DFT results

lanthanum bismuth oxide La₂BiO₂ (space group I4/mmm), (101) face, 7.7 Å slab / DFT-PBEsol / density of states within about 0.2 eV of the Fermi level: 0.336 states/eV per atom
LaSn2Pb (space group P4/mmm) / PET-OMat-S (machine-learned potential) / shear modulus (Hill average): 20.56 GPa / Young's modulus (Hill average): 54.31 GPa / highest zone-centre vibration of the computed cell: 124.7 cm⁻¹ / energy of mixing from LaPb3 and LaSn3 in the Pm-3m structure: 8.394 meV/atom / Poisson's ratio (Hill average): 0.321 / longitudinal speed of sound in a polycrystal: 3.049 km/s
Pt₂Se₃Te (space group P-3m1) / PBE+D3(BJ) / lattice constant a: 3.848 Å / lattice constant c: 19.42 Å
B₃As₂Sb (space group P3m1), neutral V_As (site 1 of 2), 24-atom host supercell / AM05 / net spin moment of the cell: 1 μB / largest spin moment on one atom: 0.529 μB
scandium aluminum nitride ScAlN₂ (space group R-3m) / DFT-PBEsol / mean electronic relative permittivity: 8.056
cadmium zinc sulfide CdZnS₂ (space group R3m), (11-20) face, 6.0 Å slab / PBEsol+D3(BJ) / ionization energy: 6.0 eV
gallium aluminum oxide GaAlO₃ (space group R-3), (11-20) face, 7.4 Å slab / DFT-PBE / electron affinity: 4.8 eV
baddeleyite-type titania (space group P2₁/c), Zr_Ti, on 1 of 8 sublattice sites / PET-MAD-S 1.6 (machine-learned potential) / substitution energy: -1.1 eV
sodium tetrafluoroaluminate (space group Cmcm) / DFT-PBEsol / volume: 12 Å³/atom; vs measured: volume = 11.84 Å³/atom (diffraction)
In₃Al₂PAs₄ (space group Cm), (010) face, 6.3 Å slab / DFT-PBE / computed band gap: 0.6 eV
thenardite-type silver sulphate / DFT-r2SCAN / lattice constant a: 5.560 Å / lattice constant b: 10.97 Å / lattice constant c: 12.52 Å / density: 5.424 g/cm³ / mean distance to the nearest neighbour: 1.733 Å / shortest distance between two atoms: 1.484 Å; vs measured: a = 5.82 Å (oF56, on the paper's own axes), density = 5.46 g/cm³ (298 K)
tantalum molybdenum nitride TaMoN (space group P4/nmm) / PET-MAD-S 1.6 (machine-learned potential) / energy of formation: -0.9 eV/atom
gallium aluminum nitride GaAlN₂ (space group P3m1), (11-20) face, 7.9 Å slab / HSE06@PBE / computed smallest direct gap: 3.413 eV
gallium aluminum antimonide Ga₄AlSb₅ (space group R3m), (11-20) face, 8.8 Å slab / PBEsol+D3 / electron affinity: 3.9 eV
alpha-titanium(III) chloride, nanosheet, 1L / r2SCAN+D3(BJ) / ionization energy: 5.7 eV
tetragonal rutile stannic oxide, (001) face, 4.8 Å slab / HSE06@PBE / computed smallest direct gap: 2.264 eV; vs measured: bulk SnO2 (P42/mnm): band gap = 3.6 eV (bulk)
RuNiAl2 (space group P4/mmm) / DFT-r2SCAN / volume: 13 Å³/atom
GeSi₉ (space group R3m), P_Si (site 4 of 9), on 1 of 27 sublattice sites / GFN1-xTB (tight binding) / computed widest gap near the Fermi level: 0.520 eV / computed gap between filled and empty levels: 0.000 eV
lead magnesium selenide PbMgSe₂ (space group R-3m), Ag_Mg, on 1 of 7 sublattice sites / PET-OMat-S (machine-learned potential) / substitution energy: 2.4 eV
Sb₄SSe₂Te₃, neutral Te_Se (6-fold site) in a sheet, 20-atom host supercell / PBE+D3(BJ) (remark: doubtful) / electron affinity: 4.1 eV
sodium bismuth sulfide (space group R-3m), (11-20) face, 8.0 Å slab / DFT (LDA) / ionization energy: 4.8 eV
Ta5NbO15 (space group P1) / r2SCAN+D3(BJ)-ATM (remark: doubtful: it includes the strain energy of another functional's geometry) / energy of mixing from Ta2O5 and Nb2O5 in the Cm structure: 2.197 meV/atom
Al4TeSeS2 (space group P3m1), Si substituting for Al (site 3 of 4), 1 in 16 / DFT (LDA) (remark: doubtful) / net spin moment of the cell: 0.000 μB / largest spin moment on one atom: 0.000 μB
Ni₂PAs (space group P-6m2), (11-20) face, 5.2 Å slab / DFT-PBEsol / density of states within about 0.2 eV of the Fermi level: 0.414 states/eV per atom
W-Cr compound W₆Cr₇ (space group R-3m) / PET-OMat-S (machine-learned potential) / bulk modulus: 246 GPa
delta′-dititanium nitride, P_N, on 1 of 10 sublattice sites / DFT-r2SCAN / density of states within about 0.4 eV of the Fermi level: 0.474 states/eV per atom
niobium tungsten chromium phosphide NbW₂CrP₂ (space group P4mm), (110) face, 6.8 Å slab / DFT-PBEsol (remark: doubtful) / work function: 4.7 eV
SnGeO4 (space group P21/c), (010) surface, 9.3 Å film / DFT-PBE / electron affinity: 6.7 eV
Ga5AlP6 (space group Pm), neutral Ga vacancy (site 4 of 5), 24-atom cell / DFT-PBEsol (remark: doubtful) / net spin moment of the cell: 0.102 μB / largest spin moment on one atom: 0.024 μB
sodium niobium oxide (space group R3c), (11-20) face, 10.8 Å slab / DFT (LDA) / electron affinity: 4.3 eV
Ta₂MoCN₂ (space group Pm) / PET-MAD-S 1.6 (machine-learned potential) / volume: 11 Å³/atom
Pb₅S₄Se (space group R-3m) / DFT-PBE (remark: doubtful: it includes the strain energy of another functional's geometry) / energy of formation: -0.5 eV/atom